Co3Ni4 (space group Cmcm) was studied in r2SCAN, where its mean atomic volume equals 11 Å³/atom.
Within r2SCAN+rVV10, a Cs10Rb2TiPb5Sn3S4(001) slab (space group P1) is found to have an E_surf of 0.1 J/m2.
Within r2SCAN, Zn3InSi (space group P4/mmm) is found to have a mean atomic volume of 18 Å³/atom.
Within r2SCAN+DMFT at 600 K, paramagnetic, BiRhO3 (space group Fd-3m) (double counting: following, bands: r2scan, kelvin: 600) is found to have a band gap of the paramagnetic state from DMFT of 0.0 eV, a DMFT mass enhancement of 1.13, a Sommerfeld coefficient γ per formula unit from DMFT of 6.2 mJ/(mol K²), a largest long-lived local moment along one axis in paramagnetic DMFT of 0.14 μB and a largest equal-time local moment ⟨m_z²⟩^(1/2) from dynamical mean-field theory (DMFT) of 1.23 μB. Experiment gives BiRhO3 (Pnma) a band gap of 1.3 eV (powder, diffuse reflectance).
Within r2SCAN+rVV10, As4Te4 (space group P21/c) is found to have a mean atomic volume of 32 Å³/atom.
Within r2SCAN, CaGaBr3 (space group R-3c) is found to have a mean atomic volume of 33 Å³/atom.
CuIn3Si2 (space group P2/m) was studied in r2SCAN, where its density equals 5.68 g/cc, its energy relative to competing phases equals 236 meV per atom, its cohesive energy of the solid equals 3.21 eV atom⁻¹ and its density of states at the Fermi level equals 0.30 per eV per atom.
Ba2FeRh4B4 (space group Fmmm) was studied in r2SCAN, where its mean atomic volume equals 15 Å³/atom.